crystal & space group & case & method & remark & result & measured \\
\hline
SnBiO2Cl & I4mm & - & rev-vdW-DF2 & - & elastic stiffness coefficient c33 38.28 GPa; elastic stiffness coefficient c44 21.98 GPa; Poisson's ratio (Voigt–Reuss–Hill average) 0.259 & - \\
LiAgGa2S4 & I-42m & +2.4% biaxial strain in the (001) plane, other dimensions held & hybrid DFT (HSE06) & - & minimum optical phonon frequency ω_min at the Γ point (imaginary modes negative) 62.47 1/cm & - \\
MgScSe2 & R-3m & - & DFT-PBEsol & - & N(E) within ~0.2 eV of E_F 0.521 states/eV per atom; avg. Fermi velocity v_F 3.882 10⁵ m/s; Hill shear modulus 44.16 GPa; modulus of elasticity (Hill average) 110.5 GPa; elastic stiffness coefficient c11 132.2 GPa; elastic stiffness coefficient c12 41.35 GPa & - \\
Mo4PdSi5 & P4/mmm & - & hybrid DFT (HSE06) & - & N(E) within ~0.2 eV of E_F 0.630 states/eV per atom & - \\
EuMn2Bi2 & P-3m1 & - & DFT (r2SCAN) & not the ground state & B_0 39 GPa & - \\
Mg2Rh4GaSi & P4/mmm & - & vdW-DF3-opt2 & doubtful: it includes the strain energy of another functional's geometry & formation enthalpy -0.7 eV/atom & - \\
KLaSTe & R3m & - & DFT-PBEsol & - & theoretical E_gap 1.6 eV & - \\
VTiSiGe3 & C2 & - & DFT (r2SCAN) & - & N(E) within ~0.2 eV of E_F 0.380 states/eV per atom; Drude plasma energy ħω_p averaged over directions 3.804 eV; direction-averaged ρλ 19.07 10⁻¹⁶ Ω m² & - \\
Cs2SrZn2S4 & C2/m & - & hybrid DFT (HSE06) & - & theoretical E_gap 3.4 eV & - \\
BaGa2O4 & Fd-3m & - & DFT-PBEsol & - & ⟨ε_∞⟩ 4.595; polarization-averaged long-wavelength refractive index 2.144; optical birefringence (extraordinary minus ordinary) 0.000 & - \\
MgGeN2 & R3m & biaxially strained by +2% in the (10-10) plane & hybrid DFT (HSE06) & - & theoretical minimum direct band gap 1.259 eV & MgGeN2 (Pna21): band gap 4.28 eV (film, optical transmittance) \\
zinc-blende InP & F-43m & +3.6% shear strain between [110] and [001] & hybrid DFT (HSE06) & - & theoretical E_gap 1.3 eV & unstrained InP (F-43m): band gap 1.35 eV (300 K) \\
WCo4Al3 & I4/mmm & constrained to the WRu4Al3 lattice & WC & - & magnetic moment per atom 0.4 μB/atom & - \\
ZnAs & Pbca & at 4 GPa & DFT (r2SCAN) & - & distance from arsenic to the furthest atom in its first coordination sphere 2.624 Å; volumetric strain -4.798 % & - \\
CuAu-I ordered InGaAs2 & - & uniaxial strain ε = +2% along [001] & hybrid DFT (HSE06) & - & theoretical minimum direct band gap 0.570 eV; elastic strain energy 2.197 meV atom⁻¹; uniaxial stress σ (positive in tension) 1.424 GPa & Ga0.5In0.5As (alloy, F-43m): band gap 0.72 eV (polycrystal, 300 K, direct, n = 5e16 to 2.5e18 cm-3, photoconductivity) \\
Cs2AgBiBr6 & Fm-3m & +0.5% biaxial strain in the (001) plane & hybrid DFT (HSE06) & - & mass density 4.723 g/cm³; average nearest-neighbor distance 3.083 Å; shortest Ag–neighbor distance in the first coordination shell 2.827 Å; distance from silver to the furthest atom in its first coordination sphere 2.878 Å; relative change in the (001) interplanar spacing -0.457 % & - \\
SrCaTe2 & R-3m & - & PET-OMAD-S (machine-learned potential) & - & Hill shear modulus 23.16 GPa; modulus of elasticity (Hill average) 57.52 GPa; elastic stiffness coefficient c11 65.95 GPa; elastic stiffness coefficient c12 19.48 GPa; elastic stiffness coefficient c13 25.98 GPa; elastic stiffness coefficient c33 59.85 GPa & - \\
Y3ScCu4Si4 & C2/m & - & DFT-PBEsol & - & B_0 105 GPa & - \\
Ba2Mg3Ag & R-3m & - & rev-vdW-DF2 & - & V/N 32 Å³ per atom & - \\
Ba2CaSnSe4 & P2/m & - & DFT (r2SCAN) & - & ⟨ε_∞⟩ 6.566; polarization-averaged long-wavelength refractive index 2.562 & - \\
Li6S2Se & I4/mmm & biaxially strained by +0.75% in the (001) plane & DFT-PBEsol & - & minimum optical phonon frequency ω_min at the Γ point (imaginary modes negative) 117.1 1/cm; ⟨ε_∞⟩ 4.111; polarization-averaged long-wavelength refractive index 2.027; optical birefringence (extraordinary minus ordinary) -0.002 & - \\
In6P4AsSb & P3m1 & - & DFT-PBEsol & - & theoretical E_gap 0.0 eV & - \\
BaLaZn2Si2 & P-3m1 & biaxially strained by -1% in the (0001) plane & SevenNet-l3i5 (machine-learned potential) & - & minimum optical phonon frequency ω_min at the Γ point (imaginary modes negative) 56.52 1/cm & - \\
WRuNi2 & I4/mmm & - & LAK & - & V/N 13 Å³ per atom & - \\